Simulation summary

DFT (r2SCAN) predicts that Sc3Zr2N4 [R-3m] has a volume of 13.2 Å³/atom.
DFT (r2SCAN) predicts that TiW3Fe8 [P3m1] has a volume of 13.0 Å³/atom.
DFT (r2SCAN) predicts that TiRhCuGa [F-43m] has a volume of 13.8 Å³/atom.
r²SCAN+U gives Na2Co(PO4)F [P6_3/m] a volume of 11.6 Å³/atom. In the lab, Na2Co(PO4)F (Pbcn) shows a volume of 11.75 Å³/atom (298 K, diffraction).
r²SCAN+rVV10 gives Mg6IrBi2 [Immm] a volume of 25.0 Å³/atom.
r²SCAN+rVV10 predicts that C18H14O [P-1] has a volume of 8.9 Å³/atom.
DFT (r2SCAN) gives HfTiRh2Bi2 [Pm] a volume of 20.9 Å³/atom.
r²SCAN+U predicts that Fe3O2(BO3) [Pnma] has a volume of 10.0 Å³/atom. Experimentally, Fe3O2(BO3) (Pbam) has a volume of 10.14 Å³/atom (diffraction).
r²SCAN+rVV10 predicts that (NH4)2S [Fm-3m] has a volume of 9.6 Å³/atom.
r²SCAN+U predicts that K2Fe(SO4)2·2H2O [P-1] has a volume of 11.7 Å³/atom.
DFT (r2SCAN) gives CaLaPdAg [F-43m] a volume of 24.7 Å³/atom.
r²SCAN+rVV10 gives Rb2HgSe2 [Ibam] a volume of 34.8 Å³/atom.